r²SCAN predicts that a (1 1 0) slab of monoclinic BiSrO2Br in P2_1/m (10.8 Å thick film) has a calculated energy band gap of 3.61 eV.
r²SCAN predicts that Bi substituting for Nb (site 1 of 2) in Ta3Nb4N7 in I4/mmm (25% Bi) has an electronic density of states near the Fermi level (within about 0.4 eV) of 0.391 states/eV per atom.
PBE0 predicts that a neutral vacancy on the arsenic sublattice (V_{As}) (4-fold site) in trigonal Al3B3P4As2 in P3m1 (48-site supercell) has a net magnetic moment of the simulation cell (spin only) of 1 μ_B and a largest atomic spin magnetic moment of 0.346 μ_B.
WC gives a (1 1 0) slab of tetragonal PdKCsH2 in I4mm (12.0 Å thick film) (remark: doubtful: it includes the strain energy of another functional's geometry) a specific surface energy of 0.17 J m⁻².
r²SCAN predicts that a (1 0 1) slab of tetragonal CuPt5W4 in P4/mmm (10.8 Å thick film) has a specific surface energy of 2.65 J m⁻².
HSE predicts that a (001)-oriented film of NbTi2Ge6 (~14 Å slab cut parallel to {0001} of the hexagonal parent structure, with Zr occupying the outermost Ti sites) has an electronic density of states near the Fermi level (within about 0.2 eV) of 0.393 states/eV per atom.
r²SCAN predicts that a (11-20) slab of trigonal InTiHfN in P-3m1 (7.9 Å thick film) has a work function φ of 3.46 eV.
SCAN+rVV10 predicts that a sulfur dopant on an oxygen site (S_{O}) (site 4 of 5) in orthorhombic Nb3KO8 in Cmcm (6.25% S substitution) has a calculated widest band gap in the vicinity of the Fermi level of 2.106 eV and a calculated energy gap between occupied and unoccupied states of 2.106 eV. In experiments on undoped Nb3KO8 (Cmcm), the optical gap is 3.06 eV (solid-state synthesis, photocatalyst powder).
SevenNet-l3i5 (machine-learned potential) gives a neutral palladium-on-nickel antisite defect (Pd_{Ni}) (4-fold site) in tetragonal Ni3PdLa2As4 in P-4m2 (relative to the pure elements, supercell of 30 atoms) a defect formation energy of -0.51 eV.
GGA-PBEsol gives a (1 0 1) slab of tetragonal ZnPt5Rh4 in P4/mmm (8.1 Å thick film) an avg. NN distance r_NN of 2.606 angstrom, a geometric slab thickness excluding atomic radii of 7.259 angstrom and a minimum interatomic distance of 2.535 angstrom.
HSE gives a silicon dopant on a germanium site (Si_{Ge}) (6-fold site) in rhombohedral Al6Ge5 in R-3c (1 out of 30) a calculated widest band gap in the vicinity of the Fermi level of 0.941 eV and a calculated energy gap between occupied and unoccupied states of 0.941 eV.
r2SCAN+rVV10 predicts that hexagonal PbZnYb in P6_3mc (remark: doubtful: it includes the strain energy of another functional's geometry) has a formation energy per atom of -0.49 eV/atom.
GGA-PBEsol predicts that a (001)-oriented film of ordered Mg0.5Zn0.5O (t_film ≈ 12 Å, surface ∥ parent {110}_cubic, outermost Zn → Cd) has an ionisation energy of 4.50 eV.
optB88-vdW gives a (0 1 0) slab of orthorhombic AgW3 in Immm (4.4 Å thick film) a calculated energy band gap of 0.00 eV.
TASK gives an atomically thin sheet of hexagonal ZrSe2 in P6_3mc (2-layer-thick film) an ionisation energy of 6.07 eV. In experiments on ZrSe2 (P-3m1), the ionisation energy is 6.12 eV (single crystal, (001) face, photoemission).
r²SCAN predicts that an antimony dopant on a cadmium site (Sb_{Cd}) (next to 1 Se and 3 Te) in orthorhombic ordered Cd0.75Zn0.25Se0.25Te0.75 in Pmm2 (1 out of 12) has a lattice constant a of 4.452 angstrom, a lattice constant b of 8.968 angstrom, a c of 6.474 angstrom, an average distance from the dopant site to its 4 nearest neighbors of 3.023 angstrom and a per-atom volume change ΔV/V_0 of 1.450 %.
r²SCAN predicts that a (1 0 0) slab of tetragonal Ti4N3 in I4/mmm (6.3 Å thick film) has an electronic density of states near the Fermi level (within about 0.2 eV) of 0.571 states/eV per atom.
MACE-MPA-0 (machine-learned potential) predicts that tetragonal Ni3Pt2Fe3Mn2 in P4mm (remark: not the ground state) has an elastic modulus C44 of 112.8 GPa, a Poisson's ratio (Voigt–Reuss–Hill average) of 0.321, a longitudinal acoustic velocity (polycrystalline average) of 4.914 km s⁻¹, a transverse sound velocity v_t of the polycrystalline aggregate of 2.523 km s⁻¹ and a θ_D from the mean sound velocity of 357.9 K.
r2SCAN+SOC predicts that a neutral Ga-on-Zr antisite in ZrGaSe in P4/nmm (24-atom cell) has an electronic density of states near the Fermi level (within about 0.4 eV) of 0.440 states/eV per atom.
r2SCAN+SOC gives a neutral vacancy on the titanium sublattice (V_{Ti}) in tetragonal GaRu3Ti2 in P4/mmm (relative to the pure elements, supercell of 24 atoms) a defect formation energy of 5.32 eV.
MS-B86bl predicts that a neutral vacancy on the iron sublattice (V_{Fe}) (site 4 of 4) in trigonal Al3Fe8Nb in P3m1 (relative to the pure elements, supercell of 36 atoms) (remark: doubtful: it includes the strain energy of another functional's geometry) has a defect formation energy of 1.88 eV.
r²SCAN gives triclinic Pt16Zn2Si9 in P1 (far configuration) (remark: doubtful: it includes the strain energy of another functional's geometry) a pair binding energy (negative = bound) of 0.236 eV.
r²SCAN predicts that Zr2Ni2Sn in P42/mnm has an average volume per atom of 17.0 Å3/atom. Experimentally, Zr2Ni2Sn (P4/mbm) has a volume of 17.05 Å³/atom (diffraction).
optB88-vdW gives a scandium dopant on an yttrium site (Sc_{Y}) in trigonal AlCu6Y2 in P-3m1 (1 out of 6) (remark: doubtful: it includes the strain energy of another functional's geometry) an energy of substitution of 0.27 eV.